Calculated properties

At the r²SCAN level, Cr2Al2S5 [P-3m1, #164] shows a theoretical band gap of 0.00 eV.

According to HSE06+D3, tin difluoride (SnF2) [C2/c, #15] has a volume of 17.4 Å³ per atom. Measurements on SnF2 (P212121) find a volume of 18.11 Å³/atom (diffraction).

At the r²SCAN level, Mg3VO4 [Cmmm] shows a largest atomic moment of 2.16 μB, a magnetisation of 0.00 T and a lead of parallel spins over the best other order of -178 meV per magnetic atom.

According to r²SCAN, Re2ThLi2O7 [I4/mmm, #139] has a formation energy of -2.18 eV per atom.

According to r²SCAN, Fe2CaF6 [P-31m, #162] has a net magnetic moment of 0.00 μB per atom.

At the r²SCAN level, LiTa2WAu2 [C2/m] shows a net magnetic moment of 0.00 μB per atom.

At the r²SCAN level, TaAgCl7 [P-1, #2] shows a volume of 27.5 Å³ per atom.

At the r2SCAN+U level, NiCdF5 [P-1, #2] shows a net magnetic moment of 0.00 μB per atom.